Computed values

1. rock-salt PbSe (Fm-3m): PBEsol bulk modulus K 54 GPa; vs observed: bulk modulus 47.9 GPa (rock salt, 298 K, high-pressure neutron powder diffraction)
2. fluorite ZrO$_{2}$: AM05 bulk modulus K 251 GPa; vs observed: ZrO2 (cubic, Fm-3m): bulk modulus 239 GPa (film, nanostructure, nanocrystalline, 5-10 nm grains, stabilizer-free, derived from indentation, nanoindentation)
3. γ-GeTe (Pnma): rev-vdW-DF2 bulk modulus K 29 GPa; vs observed: GeTe (R3m): bulk modulus 49.9 GPa
4. Ti$_{2}$LaPbO$_{6}$ (R32, #155): PET-OMat-S (machine-learned potential) bulk modulus K 174 GPa
5. ordered Ga$_{0.5}$Al$_{1.5}$S$_{3}$ (Cm, #8): SevenNet-0 (machine-learned potential) bulk modulus K 73 GPa
6. Ta$_{2}$AgKO$_{6}$ (R32, #155): MACE-MPA-0 (machine-learned potential) (remark: doubtful) bulk modulus K 186 GPa
7. NbBiK$_{2}$O$_{6}$ (P4/mmm, #123): PET-OMat-S (machine-learned potential) bulk modulus K 110 GPa
8. Al$_{6}$TaTi (Cmmm, #65): PET-MAD-S 1.6 (machine-learned potential) bulk modulus K 112 GPa